DFT results

formula & symmetry & case & theory & remark & result & expt. \\
\hline
Mg₂O₅SScW & P1 & - & DFT (r2SCAN) & - & formation enthalpy -2.52 eV per atom & - \\
Se₂Zr & Pnma & - & MN12-L & - & calculated energy band gap 0.00 eV & Se2Zr (P-3m1): band gap = 1.2 eV \\
B₃NP₂ & Imm2 & - & v2-sregTM & - & conduction-band effective mass 0.37 m₀ & - \\
BaPdBiO6 & P312 & - & DFT (r2SCAN) & - & ρ 6.220 g/cm³; mean distance to the closest neighbouring atom 2.068 Å; unit-cell edge length a 5.402 Å; lattice constant c 5.797 Å; average of the 6 shortest interatomic distances from the Pd site 1.973 Å & - \\
AuMgNNi₂ & P4/mmm & - & DFT (r2SCAN) & without LO-TO splitting & highest-frequency Γ mode without LO–TO splitting 638 cm-1 & - \\
CuNi4Zn5 & P4/mmm & - & DFT (r2SCAN) & - & density of states within about 0.2 eV of the Fermi energy 0.318 states/eV per atom & - \\
Ge₅N₈Si & R3̄m & - & PET-MAD-S 1.6 (machine-learned potential) & - & wavenumber of the lowest-lying optical phonon at the Brillouin zone centre (negative if imaginary) 156.0 cm-1; average lattice thermal conductivity at 300 K 45.38 W m-1 K-1; κph(300 K) perpendicular to the c axis 43.03 W m-1 K-1; lattice thermal conductivity in the c direction at 300 K 50.07 W m-1 K-1; average lattice thermal conductivity of the isotopically pure crystal at 300 K 49.05 W m-1 K-1 & - \\
Ca6Se3O2 & C2/m & +1% biaxial strain in the (001) plane, other dimensions held & PET-MAD-S 1.6 (machine-learned potential) & - & wavenumber of the lowest-lying optical phonon at the Brillouin zone centre (negative if imaginary) 65.54 cm-1 & - \\
Sc3OsRuAu & I4/mmm & - & hybrid DFT (HSE06) & - & cell volume per atom 17.2 Å^3/atom & - \\
InZr₇ & Fm3̄m & - & DFT (PBEsol) & - & density of states within about 0.2 eV of the Fermi energy 1.338 states/eV per atom; GH 37.69 GPa; E_VRH 100.4 GPa; C11 125.7 GPa; C12 86.54 GPa; C44 58.36 GPa & - \\
As₈Ca₅Ga₄Sr & C2 & - & hybrid DFT (HSE06) & - & calculated energy band gap 1.21 eV & - \\
Au6TeSe6 & R-3m & - & SevenNet-l3i5 (machine-learned potential) & doubtful: the cell is unstable against strain in DFT & bulk elastic modulus 61 GPa & - \\
AuBrRb₂ & Fm3̄m & - & PET-MAD-S 1.6 (machine-learned potential) & - & formation enthalpy -1.16 eV per atom & - \\
Cl₂Cs₂F₄Ti & C2/m & - & DFT (PBEsol) & doubtful & cell volume per atom 26.5 Å^3/atom & - \\
C₃GeSi₃Sn₅ & P31m & - & PBEsol+D3 & - & calculated energy band gap 0.00 eV & - \\
CdSTe₃Zn₃ & Amm2 & - & DFT (r2SCAN) & - & calculated energy band gap 1.22 eV & - \\
H₆RhSc & R3̄m & - & DFT (PBEsol) & without LO-TO splitting & highest-frequency Γ mode without LO–TO splitting 1995 cm-1 & - \\
LaO₃Y & R3̄ & - & rVV10 & - & calculated energy band gap 3.79 eV & - \\
Cl₄I₄Pb₃Sn & P1 & - & r2SCAN+rVV10 & - & calculated energy band gap 2.64 eV & - \\
Ag₃FSe & R3 & - & r2SCAN+D3(BJ) & - & harmonic average of the effective mass of holes over crystal directions 0.804 m₀ & - \\
AlPdSr₂ & R3m & - & PET-OMat-S (machine-learned potential) & - & GH 9.56 GPa; E_VRH 26.41 GPa; C11 48.54 GPa; C12 30.58 GPa; C13 28.30 GPa; C33 62.34 GPa & - \\
HPSr & R3m & - & DFT-LDA & - & harmonic average of the effective mass of holes over crystal directions 0.300 m₀ & - \\
AuGa₃La & I4mm & - & DFT (PBEsol) & - & ρ(300 K) 21.2 uOhm cm & - \\
CuS₂Sc & R3m & - & DFT (r2SCAN) & - & cell volume per atom 18.5 Å^3/atom & CuS2Sc (P3m1): volume = 18.40 Å³/atom (diffraction) \\
C₂N₄VZr₅ & P6̄m2 & - & r2SCAN+SOC & - & cell volume per atom 11.8 Å^3/atom & - \\
1T-HfS₂ & - & -3% uniaxial strain along [11-20] & GW (G0W0@LDA) & - & calculated Eg^dir 2.741 eV & - \\
GeSi₅ & I4̄m2 & - & hybrid DFT (HSE06) & doubtful: it includes the strain energy of another functional's geometry & formation enthalpy 0.01 eV per atom & - \\
CuGeHf₂ & P4/mmm & - & DFT-LDA & - & density of states within about 0.2 eV of the Fermi energy 0.663 states/eV per atom; avg. Fermi velocity vF 3.572 10⁵ m/s & - \\
Al₂Co₂SiSn & Imma & - & hybrid DFT (HSE06) & - & density of states within about 0.4 eV of the Fermi energy 0.231 states/eV per atom; DOS spin polarization near EF 10.31 %; maximum atom-resolved spin moment 0.860 μB & - \\
Cl₄RbSTa & C2 & - & hybrid DFT (HSE06) & - & calculated Eg^dir 3.615 eV & - \\
8H-CSi & - & -3% uniaxial strain along [1-100] & DFT (r2SCAN) & - & calculated Eg^dir 3.166 eV & unstrained CSi (3C, F-43m): smallest direct gap = 6.0 eV (298 K) \\
HgMg₃S₄ & P4̄m2 & - & DFT (PBEsol) & - & ρ 3.591 g/cm³; mean distance to the closest neighbouring atom 2.458 Å; unit-cell edge length a 4.060 Å; lattice constant c 11.27 Å; average of the 4 shortest interatomic distances from the Mg site 2.449 Å & - \\